With PBEsol, we obtain for Sc4AuAg2Al [R-3m] (remark: without LO-TO splitting) a highest Γ-point phonon frequency of 280 1/cm.

With HSE06, we obtain for strontium magnesium oxide (Sr4MgO5) [I4/m, no. 87] a calculated VBM–CBM gap of 5.04 eV.

With WC, we obtain for titanium zirconium oxide (Ti2Zr2O) [P4/mmm, no. 123] ((110) plane strained biaxially by +1.6%) a N(E) within ~0.2 eV of EF of 1.101 states/eV per atom.

Calculations on copper aluminum sulfide [P63/mmc, no. 194] with r2SCAN yield a V/N of 18.5 Å³/atom. In the lab, CuAlS2 (I-42d) shows a volume of 18.38 Å³/atom (diffraction).

With r2SCAN, we obtain for NiIn2SnO6 [R3] a V/N of 11.9 Å³/atom.

Calculations on NaLi2AcP2 [P-3m1] with PET-OMat-S (machine-learned potential) yield a bulk modulus B0 of 49 GPa.

With PET-MAD-S 1.6 (machine-learned potential), we obtain for potassium aluminum selenide (KAlSe2) [I4/mcm, no. 140] a single-crystal elastic constant C44 of 17.12 GPa, a Poisson's ratio νH in the Hill approximation of 0.218, an aggregate compressional wave velocity VP of 3.878 km s⁻¹, a transverse acoustic velocity vT in polycrystalline form of 2.329 km s⁻¹ and a θD from the mean sound velocity of 258.4 K.

Calculations on Na2LaSbTe3S [Pm, no. 6] with HSE06 yield a calculated minimum direct band gap of 2.023 eV and a harmonic average of the effective mass of holes over crystal directions of 0.457 m0.